Simulation summary

CoRuCuAl2 (P4mm) was studied in HSE03, where its D(E) averaged from about 0.2 eV below to about 0.2 eV above E_F equals 0.539 states/eV per atom. Within DFT-HSE06, Ti8Rh (I4/mmm) is found to have an E_f of -0.11 eV atom⁻¹. Nb15In (Pm-3m) was studied in DFT-r2SCAN, where its D(E) averaged from about 0.4 eV below to about 0.4 eV above E_F equals 1.065 states/eV per atom. In3BiTe2 (I4/mmm) was studied in DFT-r2SCAN, where its a-axis length equals 4.425 angstrom, its lattice parameter c equals 18.64 angstrom, its density equals 7.359 g/cc and its average nearest-neighbor distance equals 3.061 angstrom. Within DFT-r2SCAN, GaAl3As2P2 (Pm) (-3% uniaxial deformation along [010]) is found to have a strain energy of 8.269 meV/atom and a uniaxial stress (tension positive) of -4.147 GPa. Within GLLB-SC, Ba2MgWO6 (I4/mmm) is found to have a theoretical E_gap of 5.04 eV. Within DFT-r2SCAN, TiCrP (P-62m) (+0.8% biaxial strain in the (0001) plane) is found to have an a-axis length of 6.429 angstrom, a lattice parameter c of 3.207 angstrom, a density of 5.678 g/cc, an average nearest-neighbor distance of 2.403 angstrom, a shortest Cr–neighbor distance in the first coordination shell of 2.290 angstrom and a longest Cr bond length in the first coordination shell of 2.832 angstrom. When unstrained TiCrP (P-62m) is measured, a = 6.4, c = 3.29 Å (diffraction). Within DFT (LDA), PbTe3 (P4/nmm) is found to have a D(E) averaged from about 0.2 eV below to about 0.2 eV above E_F of 0.512 states/eV per atom. Within DFT-HSE06, AgHg2InSe4 (Fmm2) is found to have a theoretical E_gap of 0.38 eV. Within PET-OMat-S (machine-learned potential), CuAu-type NbIr is found to have a G_H of 94.20 GPa, a modulus of elasticity (Hill average) of 250.7 GPa, an elastic tensor component C11 of 402.1 GPa, an elastic tensor component C12 of 133.2 GPa, an elastic tensor component C13 of 186.3 GPa and an elastic tensor component C33 of 408.8 GPa. In experiments on it, the Young's modulus is 268 GPa (L1_0). Pd2Ni3GeSi3 (Amm2) (shear strain of +2.4% between the [010] and [100] directions) was studied in DFT-r2SCAN (remark: doubtful), where its D(E) averaged from about 0.2 eV below to about 0.2 eV above E_F equals 0.324 states/eV per atom. Sc2NbVO8 (I-4m2) was studied in DFT-HSE06, where its theoretical min. direct gap equals 4.666 eV. La3TeO3 (R-3) was studied in DFT-HSE06, where its theoretical min. direct gap equals 0.702 eV. Within HSE06@PBE, Hf3Si3N8 (C2) is found to have a theoretical min. direct gap of 3.077 eV. AtBr2Cl (Cmc21) was studied in PET-MAD-S 1.6+D3(BJ) (machine-learned potential), where its volume per atom equals 33.6 Å3/atom. Within optB86b-vdW, Ta4RhIn (I422) is found to have a theoretical E_gap of 0.00 eV. hexagonal dilithium peroxide (P63/mmc) was studied in DFT-PBEsol, where its conduction-band effective mass equals 0.90 m₀. Zr3PtPdNiAl3 (P-62m) was studied in DFT-PBEsol, where its theoretical E_gap equals 0.00 eV. RbAuC2 (P4/mmm) was studied in SOGGA11 (remark: doubtful: it relaxed to a cell whose proportions differ from the given one's by over 8%), where its G_H equals 12.46 GPa, its modulus of elasticity (Hill average) equals 32.13 GPa, its elastic tensor component C11 equals 21.90 GPa, its elastic tensor component C12 equals 6.28 GPa and its elastic tensor component C13 equals 1.39 GPa. Rb3VSeTe3 (R3m) (at the lattice parameters of Rb3NbSeTe3) was studied in DFT-HSE06, where its conduction-band effective mass equals 1.24 m₀. Within EAM (force field), Ti2Ni5 (R-3m) is found to have a G_H of 39.03 GPa, a modulus of elasticity (Hill average) of 104.2 GPa, an elastic tensor component C11 of 157.4 GPa, an elastic tensor component C12 of 68.81 GPa, an elastic tensor component C13 of 69.19 GPa and an elastic tensor component C33 of 235.9 GPa. Within PET-OMat-S (machine-learned potential), NaNbS2 (P-6m2) (-3% equibiaxial strain in (0001), other strain components zero) is found to have a strain energy of 21.74 meV/atom and an average of the two in-plane principal stresses (tension taken as positive) of -6.714 GPa. Within DFT-HSE06, V3ZnN2 (P63/mmc) is found to have a D(E) averaged from about 0.4 eV below to about 0.4 eV above E_F of 0.381 states/eV per atom. Within DFT (LDA), Fe6InSi (R-3m) is found to have a largest atomic spin magnetic moment of 2.480 μ_B.